DFT results

Ga3InAs3N in Pm, +3.6% strain along [001], no Poisson relaxation | r2SCAN (remark: without LO-TO splitting) | highest phonon wavenumber at q = 0 (without LO–TO splitting): 540 cm-1
InGa2PSb2 in P3m1 | PBEsol (remark: without LO-TO splitting) | highest phonon wavenumber at q = 0 (without LO–TO splitting): 334 cm-1
ScAl2N3 in Imm2 | PBEsol (remark: without LO-TO splitting) | highest phonon wavenumber at q = 0 (without LO–TO splitting): 674 cm-1
Ni4AuPdRh2Ge4 in I4mm, biaxial ε_∥ = +0.8%, (001) plane | PET-OMAD-S (machine-learned potential) (remark: without LO-TO splitting) | highest phonon wavenumber at q = 0 (without LO–TO splitting): 311 cm-1
BaSr3Co2Pd2N2 in Fmmm, +0.5% biaxial strain in the (010) plane | r2SCAN (remark: without LO-TO splitting) | highest phonon wavenumber at q = 0 (without LO–TO splitting): 813 cm-1
In2Al5P3As4 in R3m, -1.5% uniaxial strain along [0001] | PBEsol (remark: without LO-TO splitting) | highest phonon wavenumber at q = 0 (without LO–TO splitting): 453 cm-1
CaMnCr4Se8 in F-43m | PBEsol (remark: without LO-TO splitting) | highest phonon wavenumber at q = 0 (without LO–TO splitting): 287 cm-1
β-tin, biaxial ε_∥ = -1%, (110) plane | r2SCAN (remark: without LO-TO splitting) | highest phonon wavenumber at q = 0 (without LO–TO splitting): 129 cm-1 [experimental value: unstrained Sn (beta-Sn, body-centred tetragonal, I41/amd): highest zone-centre phonon 125.1 cm⁻¹ (300 K, Raman scattering)]